Simulation summary

With r2SCAN+D3(BJ), we obtain for TiSe2 [P63mc] (-1.6% biaxial strain in the (0001) plane) a volume of 21.7 Å³/atom. Measurements on unstrained TiSe2 (P-3m1) find a volume of 21.60 Å³/atom (diffraction).
With WC, we obtain for monoclinic Ti4Si3Ge [P2/m] (+1.5% strain applied along the [100] axis) a volume of 14.8 Å³/atom.
With DFT (PBEsol), we obtain for tetragonal Ti6RhCu [I4/mmm] a volume of 15.3 Å³/atom.
With MACE-MPA-0 (machine-learned potential), we obtain for monoclinic Ca2Sc3S6 [C2/m] a volume of 21.7 Å³/atom.
With DFT (PBEsol), we obtain for orthorhombic Nb2Co2GeSi [Pmc21] a volume of 13.4 Å³/atom.
Calculations on Ba3Sn5 [Cmcm] (+1% biaxial strain in the (001) plane) with PET-MAD-S 1.6 (machine-learned potential) yield a volume of 36.1 Å³/atom. In experiments on unstrained Ba3Sn5 (Cmcm), the volume is 34.51 Å³/atom (diffraction).
With SevenNet-0 (machine-learned potential), we obtain for TaV3Ir2Co4 [Cmmm] a volume of 12.9 Å³/atom.
With PET-OMAD-S (machine-learned potential), we obtain for tetragonal CaPtGa6 [P4/mmm] (biaxial ε_∥ = -0.5%, (001) plane) a volume of 18.6 Å³/atom.
With DFT (PBEsol), we obtain for tetragonal RuRh8 [I4/mmm] (biaxial ε_∥ = -2%, (001) plane) a volume of 13.2 Å³/atom.
Calculations on tetragonal V5RhCd2 [P-4m2] with MACE-MPA-0 (machine-learned potential) yield a volume of 15.2 Å³/atom.
Calculations on Sr4ZnCdSi4O2S12 [P-4] (+3% uniaxial strain along [100]) with DFT (r2SCAN) yield a volume of 23.3 Å³/atom.
With hybrid DFT (HSE06), we obtain for monoclinic ZnInSnN3 [Cc] a volume of 14.2 Å³/atom.
With rev-vdW-DF2, we obtain for tetragonal UNI [P4/nmm] a volume of 23.4 Å³/atom. Measurements on it find a volume of 24.43 Å³/atom (diffraction).
Calculations on cubic NbInF3 [Pm-3m] with DFT (r2SCAN) yield a volume of 15.8 Å³/atom.
With DFT (r2SCAN), we obtain for CdHg2Zn2Se5 [R3m] (R3m order with 25% unlike pairs) a volume of 26.6 Å³/atom.
Calculations on Mo2Hf2C3 [R3m] with DFT (r2SCAN) yield a volume of 12.7 Å³/atom.
With LAK, we obtain for cubic Co3Ga [Fm-3m] a volume of 12.2 Å³/atom.
With DFT (r2SCAN), we obtain for rhombohedral AgTlO2 [R-3m] (biaxial ε_∥ = +3.6%, (11-20) plane) a volume of 16.9 Å³/atom.
Calculations on trigonal Ti2SnZrS8 [P3m1] with r2SCAN+rVV10 yield a volume of 21.1 Å³/atom.
Calculations on monoclinic LiY2RuO6 [C2/m] (at p = 20 GPa) with hybrid DFT (HSE06) yield a volume of 9.9 Å³/atom.
With r2SCAN+D3(BJ), we obtain for C10H2F4O2S [P-1] (at 2 GPa) a volume of 10.4 Å³/atom. Measurements on C10H2F4O2S (P-1) at ambient pressure find a volume of 11.88 Å³/atom (120 K, diffraction).
With OFR2, we obtain for hexagonal Co4PdRu3 [P-6m2] (remark: not the ground state) a volume of 12.2 Å³/atom.
Calculations on cubic Tl2RbAsF6 [Fm-3m] with DFT (r2SCAN) yield a volume of 19.9 Å³/atom.
Calculations on BiSe2 [P-1] (at 2 GPa) with PET-OMat-S+D3(BJ) (machine-learned potential) yield a volume of 26.5 Å³/atom.